According to PBEsol, Co3RuSi4 in R3 has a mean atomic volume of 11 Å³ per atom.

At the PBEsol level, InGa4P5 in R3m (at 1.5 GPa) shows a mean atomic volume of 21 Å³ per atom.

According to PET-OMat-S (machine-learned potential), ZnHgSSe in P4/mmm has a mean atomic volume of 21 Å³ per atom.

At the SevenNet-l3i5 (machine-learned potential) level, SnTiPb2O6 in P4/mmm shows a mean atomic volume of 13 Å³ per atom.

According to LDA, Ga2In2P3Sb in Amm2 (-0.8% uniaxial strain along [100]) has a mean atomic volume of 24 Å³ per atom.

At the PBE level, silver(I) tellurite (Ag2TeO3) in C2/m (-1% uniaxial strain along [100]) shows a mean atomic volume of 20 Å³ per atom. When unstrained Ag2TeO3 (P21/c) is measured, the volume is 15.13 Å³/atom (diffraction).

At the r2SCAN level, Mo7WN8 in Cm (-3% biaxial strain in the (010) plane) shows a mean atomic volume of 10 Å³ per atom.

According to SevenNet-l3i5 (machine-learned potential), TiCrCN in R3m (-3% biaxial strain in the (0001) plane) has a mean atomic volume of 9 Å³ per atom.

At the PBEsol level, SnSi9 in I-4 shows a mean atomic volume of 21 Å³ per atom.

At the PBE level, SrCu2O3 in Cmmm (-1% biaxial strain in the (001) plane) shows a mean atomic volume of 13 Å³ per atom.

At the PBE level, Ti3TaSi2Ge2 in Pmmm shows a mean atomic volume of 16 Å³ per atom.

According to PBE+D4, In2TeSe in Cm (-0.8% uniaxial strain along [100]) has a mean atomic volume of 32 Å³ per atom.

At the r2SCAN level, LiNi2Sn in Fm-3m (+2% biaxial strain in the (110) plane) shows a mean atomic volume of 13 Å³ per atom. As measured, unstrained LiNi2Sn (Fm-3m) has a volume of 13.25 Å³/atom (diffraction).

At the SevenNet-l3i5 (machine-learned potential) level, Bi2CuO6 in P42/mnm shows a mean atomic volume of 13 Å³ per atom.

According to PBEsol, SnGeO4 in Cmmm (-1.5% uniaxial strain along [001]) has a mean atomic volume of 11 Å³ per atom.

At the PBE level, PrMn6Ge4Si2 in P6/mmm shows a mean atomic volume of 15 Å³ per atom.